{"compound": "rhombohedral Ga7Te10", "space_group": "R32, No. 155", "method": "LDA", "remark": "doubtful: it includes the strain energy of another functional's geometry", "formation energy [eV/atom]": -0.26, "measured": "formation enthalpy = -958 kJ/mol (relying on a tabulated enthalpy of Ga₂Te₃, at 298 K, by the electromotive force method)"}
{"compound": "Mg2AuZn3", "space_group": "R-3m", "system": "Cu substituting for Mg, 1 in 8", "method": "r2SCAN+SOC", "remark": "doubtful", "density of states within about 0.4 eV of the Fermi level [states/eV per atom]": 0.215}
{"compound": "tetragonal HfV2WN2", "space_group": "P4mm, No. 99", "method": "PBEsol", "density of states within about 0.4 eV of the Fermi level [states/eV per atom]": 0.543}
{"compound": "trigonal K2AlF6", "space_group": "P-3m1, No. 164", "method": "r2SCAN+D3(BJ)-ATM", "volume [Å³/atom]": 13.5}
{"compound": "(11-20)-oriented trigonal Rb2NaIrCl6 surface", "space_group": "P-3m1, No. 164", "system": "thickness t = 7.0 Å", "method": "r²SCAN", "electron affinity [eV]": 3.12}
{"compound": "(100)-oriented orthorhombic HfTi2N surface", "space_group": "Cmmm, No. 65", "system": "thickness t = 4.6 Å", "method": "r2SCAN+SOC", "density of states within about 0.2 eV of the Fermi level [states/eV per atom]": 1.278}
{"compound": "trigonal ordered TaMoSe2.5Te1.5", "space_group": "P3m1, No. 156", "system": "iodine atom occupying a tellurium lattice site (site 1 of 3), site fraction 1/9", "method": "r2SCAN+rVV10", "density of states within about 0.4 eV of the Fermi level [states/eV per atom]": 0.298, "largest spin moment on one atom [μB]": 0.432}
{"compound": "BaInTaO5", "space_group": "C2/c", "system": "neutral In-on-Ta antisite, 32-atom cell, from the pure elements", "method": "PET-OMat-S (machine-learned potential)", "formation energy [eV]": 9.04}
{"compound": "hexagonal ordered Hf0.5Zr0.5NbN2", "space_group": "P-6m2, No. 187", "system": "carbon atom occupying a nitrogen lattice site (next to 3 Nb and 3 Zr), site fraction 1/16", "method": "AM05", "density of states within about 0.4 eV of the Fermi level [states/eV per atom]": 0.375}
{"compound": "Ru2CoNiAl4", "space_group": "Cmmm", "method": "r2SCAN-L", "density of states within about 0.4 eV of the Fermi level [states/eV per atom]": 0.342}
{"compound": "monoclinic SnGeSiC7", "space_group": "Cm, No. 8", "method": "PBEsol", "energy of mixing from SnGeSi8 and SnGeC8 in the Cm structure [meV/atom]": -100.7}
{"compound": "orthorhombic HfSb3", "space_group": "Cmcm, No. 63", "method": "SCAN", "remark": "doubtful: it includes the strain energy of another functional's geometry", "formation energy [eV/atom]": -0.28}
{"compound": "(001)-oriented cubic UB12 surface", "space_group": "Fm-3m, No. 225", "system": "thickness t = 7.4 Å", "method": "PET-OMat-S (machine-learned potential)", "surface energy [J/m2]": 3.61}
{"compound": "Ti4AlSiN2", "space_group": "P-6m2", "system": "(11-20) surface, 5.9 Å film", "method": "HSE12s", "density of states within about 0.2 eV of the Fermi level [states/eV per atom]": 0.387}
{"compound": "(10-10)-oriented hexagonal Al3PAs2 surface", "space_group": "P6_3mc, No. 186", "system": "thickness t = 10.3 Å", "method": "mBEEF", "electron affinity [eV]": 3.86}
{"compound": "cubic PdAgZn2", "space_group": "Fm-3m, No. 225", "system": "copper atom occupying a palladium lattice site, site fraction 1/8", "method": "SOGGA", "remark": "doubtful: it includes the strain energy of another functional's geometry", "substitution energy [eV]": 0.98}
{"compound": "tetragonal W4Mo5", "space_group": "I4/mmm, No. 139", "method": "PBEsol", "density of states within about 0.4 eV of the Fermi level [states/eV per atom]": 0.587}
{"compound": "monoclinic ordered CuBS0.5Se1.5", "space_group": "C2, No. 5", "method": "mBEEF", "calculated widest gap near the Fermi level [eV]": 1.871, "calculated gap between filled and empty levels [eV]": 1.871}
{"compound": "hexagonal KPbP", "space_group": "P6_3mc, No. 186", "system": "neutral missing lead atom, 24-atom host supercell, chemical potentials taken from the elemental phases", "method": "vdW-DF2", "remark": "doubtful: it includes the strain energy of another functional's geometry", "formation energy [eV]": 2.10}
{"compound": "orthorhombic MnPd3Au2Ni6", "space_group": "Pmm2, No. 25", "method": "BEEF-vdW", "density of states within about 0.4 eV of the Fermi level [states/eV per atom]": 1.332, "spin polarisation near the Fermi level [%]": -46.36, "largest spin moment on one atom [μB]": 3.421}
{"compound": "Ga3AlBAs5", "space_group": "Cm", "system": "(010) surface, 7.7 Å film", "method": "mBEEF", "ionization potential [eV]": 5.47}
{"compound": "AlICl6", "space_group": "P21", "system": "Te substituting for Cl (site 6 of 6), 1 in 24", "method": "r2SCAN+D3(BJ)", "net spin moment of the cell [μB]": 1, "largest spin moment on one atom [μB]": 0.490}
{"compound": "tetragonal Co2B", "space_group": "I4/mcm, No. 140", "method": "r²SCAN", "density of states within about 0.4 eV of the Fermi level [states/eV per atom]": 0.648, "spin polarisation near the Fermi level [%]": -60.32, "largest spin moment on one atom [μB]": 1.450, "measured": "ordered moment = 0.76 μB (tetragonal I4/mcm, for Co, magnetization)"}
{"compound": "(010)-oriented monoclinic ordered Mg0.5Cd0.25Zn0.25Se surface", "space_group": "Cm, No. 8", "system": "thickness t = 10.4 Å", "method": "HISS", "calculated band gap [eV]": 3.46}
{"compound": "rhombohedral Ti4Mo3", "space_group": "R-3m, No. 166", "method": "r2SCAN+SOC", "density of states within about 0.2 eV of the Fermi level [states/eV per atom]": 1.505}
{"compound": "(100)-oriented orthorhombic Fe3Ni surface", "space_group": "Immm, No. 71", "system": "thickness t = 8.6 Å", "method": "EAM (force field)", "surface energy [J/m2]": 1.84}
{"compound": "tetragonal SrCu2SiS4", "space_group": "I-42m, No. 121", "method": "r²SCAN", "volume [Å³/atom]": 19.7}
{"compound": "La2FeAlO6", "space_group": "I4/m", "system": "(100) surface, 5.4 Å film", "method": "PBEsol", "remark": "not the ground state", "electron affinity [eV]": 4.05}
{"compound": "Bi2InSbSTe5", "space_group": "Pm", "method": "PBEsol+D3(BJ)", "remark": "doubtful: it includes the strain energy of another functional's geometry", "energy of mixing from Bi2Sb2STe5 and Bi2In2STe5 in the P2/m structure [meV/atom]": -1.483}
{"compound": "hexagonal Zr5FeSb3", "space_group": "P6_3/mcm, No. 193", "system": "manganese atom occupying an iron lattice site, site fraction 1/4", "method": "HSE06", "density of states within about 0.4 eV of the Fermi level [states/eV per atom]": 0.504, "spin polarisation near the Fermi level [%]": -0.55, "net spin moment of the cell [μB]": 11.19, "largest spin moment on one atom [μB]": 4.408}
{"compound": "(100)-oriented orthorhombic Ba2CuO3 surface", "space_group": "Immm, No. 71", "system": "thickness t = 9.4 Å", "method": "r²SCAN", "surface energy [J/m2]": 1.32}
{"compound": "(100)-oriented orthorhombic PbCd4Te5 surface", "space_group": "Imm2, No. 44", "system": "thickness t = 4.6 Å", "method": "PET-OMat-S (machine-learned potential)", "surface energy [J/m2]": 0.15}